HfNbC$_2$ [R$\bar{3}$m]; DFT (r2SCAN); bulk modulus B$_0$: 280 GPa
AlCr(BO3)2 [R-3], temperature: 300; r2SCAN+U; 4-phonon to total scattering rate ratio τ$_{4ph}$⁻¹/τ$_{tot}$⁻¹ for heat-carrying modes (phonon BTE, r2SCAN+U, 300 K): 2.4 %; thermal-conductivity-weighted median phonon mean free path Λ$_{50}$ at 300 K (Boltzmann transport, r2SCAN with Hubbard U): 57.9 nm
Gd$_2$Fe$_3$Ni$_7$(0 1 3) surface [C2/m]; DFT (r2SCAN); work function φ: 3.8 eV
MgSb2O4 [P42/mbc]; DFT (r2SCAN); modulus of rigidity: 24 GPa; E: 64 GPa
L10 PtHg; DFT (r2SCAN); magnetic moment: 0.0 μ_B/atom
Mg$_2$(NO$_3$)(OH)$_3$ [P2$_1$]; r2SCAN+rVV10; enthalpy of formation: -1.6 eV per atom
Co$_3$Pt [I4/mmm]; DFT (r2SCAN); mean atomic volume: 12 A^3/atom
Ruddlesden-Popper Ba2ZrO4 [I4/mmm]; DFT (r2SCAN); theoretical density: 6.02 g/cc; E$_{hull}$ (compound itself excluded from the hull): -9 meV per atom; cohesive energy: 6.40 eV per atom
In3AsSe3 [Cm]; an optimally tuned hybrid with spin-orbit coupling; calculated band-gap energy: 1.2 eV
Sc$_6$Ti$_2$O$_{13}$ [Amm2]; DFT (LDA); minimum principal piezoelectric strain coefficient for a field along the polar axis: 0.0 pC/N; highest piezoelectric coupling k² for thickness-shear vibration: 0.8 %; highest e$_{31}$,f of a substrate-clamped film: 0.34 C/m²; highest thin-film figure of merit for energy harvesting (e31,f²/ε): 0.9 GPa
Gd$_3$RuO$_7$ [Cmc2$_1$]; hybrid DFT (HSE06); calculated direct gap E$_g$^dir: 2.40 eV
Cr2MoCN2 [P63mc]; DFT (r2SCAN); magnetic moment: 0.0 μ_B/atom
AgGa3 [R-3m], (10-11) surface; DFT (r2SCAN); work function φ: 4.2 eV
YInN$_2$ [R$\bar{3}$m]; r2SCAN+rVV10; mean atomic volume: 14 A^3/atom
FeIr$_2$ [Immm]; DFT (r2SCAN); mean atomic volume: 14 A^3/atom
Mo2CrHg3B6P12 [P-62m], (0001) surface, no spin; DFT (r2SCAN); surface energy γ: 1.4 J m-2
Ca$_3$Ta$_4$O$_{12}$F$_2$ [R$\bar{3}$m]; DFT (r2SCAN); modulus of rigidity: 97 GPa; E: 239 GPa
AgCl2 [I41/amd], (101) surface; r2SCAN+rVV10; surface energy γ: 0.2 J m-2
TiNbTe3 [Cm]; r2SCAN+D4; maximum atomic magnetic moment μ$_{max}$: 0.80 μB; saturation magnetisation μ_0M_s: 0.08 T; magnitude of the spin polarization at the Fermi level: 9 %
CaY$_3$Te$_3$I$_2$ [R3m]; r2SCAN+rVV10; absolute reflectance anisotropy between polarizations at 555 nm: 28 points
AlSi2C2N [R3m], (11-20) surface; DFT (r2SCAN); valence band maximum below the vacuum level: 5.2 eV
MnSiN2 [Pna21]; DFT (r2SCAN); mean atomic volume: 11 A^3/atom; vs experiment: volume 10.83 Å³/atom (diffraction)
TlSbO$_2$ [I$\bar{4}$]; DFT (r2SCAN); magnetic moment: 0.0 μ_B/atom
Si16BC14N [Pmm2], (001) surface; DFT (r2SCAN) (remark: may be polar); surface energy γ: 3.0 J m-2
sillimanite (Al$_2$SiO$_5$) [Pnma], temperature: 300; DFT (r2SCAN); lattice contribution to the c-axis thermal conductivity at 300 K from Boltzmann transport theory at the r2SCAN level: 28.93 W/m·K; vs experiment: thermal conductivity 9.09 W/(m K) (sillimanite, polycrystal, 298 K)
ErHgTl [P6$_3$mc]; DFT (r2SCAN); enthalpy of formation: -0.4 eV per atom
Al2GeTe [I-42d], (101) surface; DFT (r2SCAN) (remark: may be polar); surface energy γ: 0.8 J m-2
Ba$_4$SbN$_4$ [C2]; r2SCAN+rVV10; enthalpy of formation: -0.8 eV per atom
NdHf3S6 [I41/amd]; r2SCAN+rVV10; E$_{hull}$ (compound itself excluded from the hull): 108 meV per atom; density of states at the Fermi level: 0.31 per eV per atom
Rb$_4$Cu$_2$HgO$_4$ [C2/m]; Slack's formula on r2SCAN+U's elastic constants; κ$_{lat}$ at 300 K from Slack's equation: 0.4 W/m·K
CdAs$_4$(1 0 3) surface [P4$_1$2$_1$2]; r2SCAN+rVV10; surface energy γ: 0.6 J m-2
Hf$_3$Be$_4$C$_5$ [R$\bar{3}$m]; DFT (r2SCAN); modulus of rigidity: 210 GPa; E: 482 GPa